DFT results

tetragonal Cu$_2$LuO$_4$ in I4$_1$/a | MACE-MPA-0 (machine-learned potential) | formation energy -1.85 eV per atom
NaGaAs in C2/m, -3% biaxial strain in the (001) plane | B3LYP | calculated band gap 1.30 eV
trigonal GeS in P3m1 | hybrid DFT (HSE06) | calculated band gap 0.76 eV [lab value: GeS (Pnma): band gap 1.8 eV (300 K)]
hexagonal CaO$_6$SiTe in P-6c2, under uniaxial strain of +4.5% in the [0001] direction, other dimensions fixed | DFT (r2SCAN) | calculated smallest direct gap 4.365 eV
wurtz-stannite Ag$_2$CdS$_4$Si, (010) biaxial strain, ε = +1.2% | MACE-MPA-0+D3(BJ) (machine-learned potential) | energy relative to the unstrained cell 1.144 meV/atom | mean in-plane stress, positive in tension 0.718 GPa
cubic K$_2$O$_6$RuSc in Fm-3m | DFT-LDA | volume 12.0 Å³ per atom
orthorhombic AsBaGe$_2$PRu$_4$Sr in Amm2 | DFT (r2SCAN) | density 7.326 g/cm³ | mean distance to the nearest neighbour 2.550 Å | lattice constant a 5.981 Å | lattice constant b 5.973 Å | lattice constant c 11.17 Å | mean distance from Sr to its 22 nearest neighbours 3.650 Å
trigonal Fe$_2$Si in P-3m1, +2.25% shear, axes [0001] and [11-20] | HSE12s | net magnetic moment 1.88 μB per atom
hexagonal CVZr$_2$ in P-6m2 | SevenNet-0 (machine-learned potential) | bulk modulus 109 GPa
monoclinic P$_2$S in P2$_1$/m | vdW-DF3-opt2 | volume 19.5 Å³ per atom
trigonal Ba$_2$NiPt$_2$ in P-3m1 | DFT (r2SCAN) | density 7.483 g/cm³ | mean distance to the nearest neighbour 2.752 Å | lattice constant a 4.412 Å | lattice constant c 9.526 Å | mean distance from Ni to its 6 nearest neighbours 2.589 Å | mean distance from Pt to its 6 nearest neighbours 2.651 Å
CdCN2 in I-42d | GAM | mean electron effective mass 0.79 electron masses
Al4CO4 in Cmc21, +2% uniaxial strain along [010], other dimensions held | DFT (r2SCAN) | mean distance to the nearest neighbour 1.808 Å | shortest distance from C to its first shell of neighbours 1.906 Å | longest distance from C to its first shell of neighbours 1.968 Å
tetragonal InPd$_2$Pt in P4/mmm | PET-MAD-S 1.6 (machine-learned potential) | bulk modulus 144 GPa
hexagonal LiPSr in P6$_3$/mmc, lattice fixed to that of LiSrAs | DD-RSH-CAM | calculated band gap 2.13 eV
cubic Ba$_2$O$_6$PbZr in Fm-3m | LDA (VWN) (remark: doubtful) | hole mass (harmonic mean over directions) 1.242 m_e
hexagonal BrF$_2$Rb in P6$_3$/mmc | BLYP (remark: doubtful: it relaxed to a cell whose proportions differ from the given one's by over 8%) | calculated band gap 2.37 eV
1T-TiSe2 in P-3m1, -2.4% uniaxial strain along [1-100] | rVV10 | calculated band gap 0.00 eV [lab value: unstrained TiSe2 (1T, normal state (1x1x1), P-3m1): band gap 0.08 eV (300 K, ARPES)]
hexagonal Al$_3$Hf$_2$Nb$_2$ in P6/mmm | PET-OMat-S (machine-learned potential) | bulk modulus 134 GPa
orthorhombic CsF$_7$LuY in Amm2 | hybrid DFT (HSE06) | calculated smallest direct gap 8.876 eV
orthorhombic AlGa$_3$P$_2$Sb$_2$ in Cmm2 | MS1 | formation energy -0.26 eV per atom
trigonal MoNbSi$_2$ in P3m1, lattice fixed to that of NbMoAs$_2$ | DFT-LDA | density of states within about 0.2 eV of the Fermi level 0.685 states/eV per atom
trigonal AlInP$_2$ in P3m1, (0001) biaxial strain, ε = +3% | PET-MAD-S 1.6+D3(BJ) (machine-learned potential) | energy relative to the unstrained cell 19.87 meV/atom | mean in-plane stress, positive in tension 4.508 GPa
monoclinic Br$_4$InNaRb$_2$ in P2/m | r2SCAN+rVV10+SOC (remark: doubtful) | hole mass (harmonic mean over directions) 1.309 m_e